Calculated properties

| Formula | Symmetry | Case | Theory | Remark | Result | lab value |
|---|---|---|---|---|---|---|
| Cu3Zn | C2/m, #12 | neutral vacant zinc site (Vac_Zn), 32-atom cell | DFT (PBEsol) | - | electronic density of states near the Fermi level (within about 0.4 eV) 0.281 states/eV per atom | - |
| Sr2Cu2ZnO2Se2(100) slab | I4/mmm, #139 | 6.0 Å film | r2SCAN+D3(BJ)-ATM | - | calculated minimum vertical band gap 0.518 eV | bulk Sr2Cu2ZnO2Se2 (I4/mmm): band gap = 2.16 eV (powder, diffuse reflectance) |
| Mn4FeGe3 | P-31m | - | mBEEF | - | electronic density of states near the Fermi level (within about 0.4 eV) 0.423 states/eV per atom; spin polarisation near the Fermi level -20.40 %; maximum local spin moment 3.552 μ_B | - |
| Sn3GeSSe7 | Cm, #8 | atomically thin sheet, 2 layers | PBEsol+D3(BJ) | doubtful | valence band maximum below the vacuum level 5.74 eV | - |
| PdAl2 | Fm-3m, #225 | - | r2SCAN meta-GGA | - | lattice constant a 5.903 Å; mass density 5.180 g/cc; mean nearest-neighbour distance 2.556 Å; separation of the closest pair of atoms 2.556 Å | - |
| InAl2N2P | Cm, #8 | arsenic-for-nitrogen substitution (As_N) (site 3 of 4), 1 in 12 | DFT (PBEsol) | - | substitution energy 1.64 eV | - |
| Cu3BiO4 | Pm-3n, #223 | neutral hydrogen interstitial defect (H_i), 32-atom cell | DFT (PBEsol) | - | electronic density of states near the Fermi level (within about 0.4 eV) 0.378 states/eV per atom | - |
| Ni4Cu3Al | I4/mmm | (100) surface, 7.2 Å film | HSE12s | doubtful: it includes the strain energy of another functional's geometry | surface energy γ 1.79 J/m^2 | - |